Calculated properties

Formula & Symmetry & Case & Theory & Remark & Result & experiment \\
\hline
Hf5ZrSn2Ge & Amm2 & - & DFT (r2SCAN) & - & volume 21 Å³/atom & - \\
MnIrCoSn & F$\bar{4}$3m, No. 216 & +1% axial strain in the [110] direction & DFT (PBEsol) & - & net moment 1.3 μB/atom & - \\
V$_4$W$_3$ & R$\bar{3}$m, No. 166 & - & SG4 & - & density of states within about 0.2 eV of the Fermi level 1.000 states/eV per atom & - \\
ScZr$_2$Au$_3$Al$_3$ & Amm2, No. 38 & +2% biaxial strain parallel to (001) & MACE-MPA-0 (machine-learned potential) & - & volume 19 Å³/atom & - \\
BiSeBr & P6$_3$mc, No. 186 & - & r²SCAN+D3(BJ) & - & calculated band gap 1.6 eV & BiSeBr (Pnma): optical gap = 1.5 eV (light polarised E parallel to c) \\
MgNb$_2$S$_4$ & Pnnm, No. 58 & - & PET-OMat-S (machine-learned potential) & - & lowest optical phonon at the zone centre (negative if imaginary) 58.36 cm⁻¹ & - \\
LuCuP2Se6 & P-31c & - & B3LYP & - & calculated smallest direct gap 2.453 eV & - \\
Ca$_3$MgS$_4$ & Cmmm, No. 65 & - & hybrid DFT (HSE06) & - & lattice constant a 7.891 Å; lattice constant b 11.17 Å; lattice constant c 3.947 Å; density 2.604 g/cm³; mean distance to the nearest neighbour 2.753 Å & - \\
Zn$_2$V$_3$MnO$_8$ & R$\bar{3}$m, No. 166 & - & BEEF-vdW & - & net moment 0.7 μB/atom & - \\
MgCdH4F8 & F222 & - & DFT (r2SCAN) & doubtful & hole mass (harmonic mean over directions) 1.928 m_e & - \\
Fe$_4$Pd$_3$Ni & I4/mmm, No. 139 & -1.6% biaxial strain parallel to (001) & DFT (PBEsol) & - & volume 12 Å³/atom & - \\
InGa$_3$Al$_2$N$_6$ & C222, No. 21 & - & DFT (r2SCAN) & - & calculated smallest direct gap 2.237 eV & - \\
Mn$_3$Pb & P4mm, No. 99 & - & DFT (LDA) & - & density of states within about 0.4 eV of the Fermi level 1.087 states/eV per atom; largest spin moment on one atom 3.290 μB & - \\
AgSn$_2$Te$_3$ & Immm, No. 71 & - & hybrid DFT (HSE06) & - & calculated band gap 0.0 eV & - \\
CaZnGa3 & I-4m2 & - & DFT (PBEsol) & without LO-TO splitting & top optical phonon 248 cm-1 & - \\
HfTaSnTe$_6$ & P3m1, No. 156 & +2% axial strain in the [11$\bar{2}$0] direction & r²SCAN+D3(BJ) & - & mean transverse strain -0.529 % & - \\
Nb$_2$Zr$_2$Se$_7$Te & Pm, No. 6 & - & HSE06+D3(BJ) & - & calculated band gap 0.0 eV & - \\
BaTa$_4$O$_6$ & P4/mmm, No. 123 & - & WC & - & density of states within about 0.4 eV of the Fermi level 0.208 states/eV per atom & - \\
WAs & Cmcm & - & DFT (r2SCAN) & - & lattice constant a 3.264 Å; lattice constant b 9.012 Å; lattice constant c 12.94 Å; density 13.55 g/cm³; mean distance to the nearest neighbour 2.574 Å; shortest distance from As to its first shell of neighbours 2.543 Å & - \\
AgCrF$_5$ & Immm, No. 71 & non-spin-polarized & DFT (PBEsol) & doubtful: the average over energy may be far from the value at the Fermi level itself, and can even change the other way & density of states within about 0.4 eV of the Fermi level 1.041 states/eV per atom & - \\
CdS & R3m, No. 160 & - & hybrid DFT (HSE06) & - & volume 26 Å³/atom & CdS (F-43m): volume = 24.81 Å³/atom (diffraction) \\
MnFe$_7$ & Im$\bar{3}$m, No. 229 & - & MEAM (force field) & - & bulk modulus 169 GPa & - \\
BeCu2SiTeSe3 & P1 & P1 order with 50% unlike pairs & DFT (r2SCAN) & doubtful: it includes the strain energy of another functional's geometry & energy of formation -0.3 eV/atom & - \\
Fe2Co3PtNi2 & Cmmm & - & DFT (PBEsol) & - & density 11.08 g/cm³; mean distance to the nearest neighbour 2.475 Å; lattice constant a 7.144 Å; lattice constant b 7.168 Å; lattice constant c 3.518 Å; mean distance from the Pt site to its 12 nearest neighbours 2.543 Å & - \\